Calculated properties

Q: What does DFT (PBEsol) give for tetragonal Ti$_6$Fe$_2$Co$_3$Ir in I4mm, #107 ((110)-plane biaxial strain: -3%)?
A: The magnetization M is 0.17 μB/atom.

Q: What does HSE06 hybrid DFT give for trigonal RbCrS$_2$O$_8$ in P$\bar{3}$, #147 (sheared by +1.2% between the [0001] and [1$\bar{1}$00] axes)?
A: The magnetization M is 0.25 μB/atom.
Experimentally, unstrained RbCrS2O8 (P-3) has a saturation moment per atom of 0.25 μB (powder, 1.8 K, magnetisation against field).

Q: What does PBEsol+SOC give for cubic Laves phase YCo$_2$?
A: The magnetization M is 0.55 μB/atom.
In experiments on YCo2 (amorphous), the saturation moment per atom is 1.07 μB (approximate, moment per Co atom).

Q: What does DFT-LDA give for orthorhombic Sc$_2$CrAuC in Cmmm, #65 (parallel spin configuration)?
A: The magnetization M is 0.31 μB/atom.

Task: estimate the r2SCAN meta-GGA result for trigonal PdNi$_6$Co$_3$Sn$_2$ in P$\bar{3}$m1, #164 (fixed PdNi$_6$Au$_3$Sn$_2$ cell).
Answer: magnetization M 0.68 μB/atom

Q: What does DFT-LDA give for cubic CrFe$_3$Te$_4$ in P$\bar{4}$3m, #215 ((001)-plane biaxial strain: -2%)?
A: The magnetization M is 0.86 μB/atom.

Q: What does DFT (PBEsol) give for orthorhombic MnFe$_3$Co$_3$ in Fmm2, #42 (+1.2% uniaxial strain parallel to [010])?
A: The magnetization M is 1.99 μB/atom.

Q: What does HSE06 hybrid DFT give for CuB2GeO6 in R-3 (lattice parameters set to CdB2GeO6 values)?
A: The magnetization M is 0.10 μB/atom.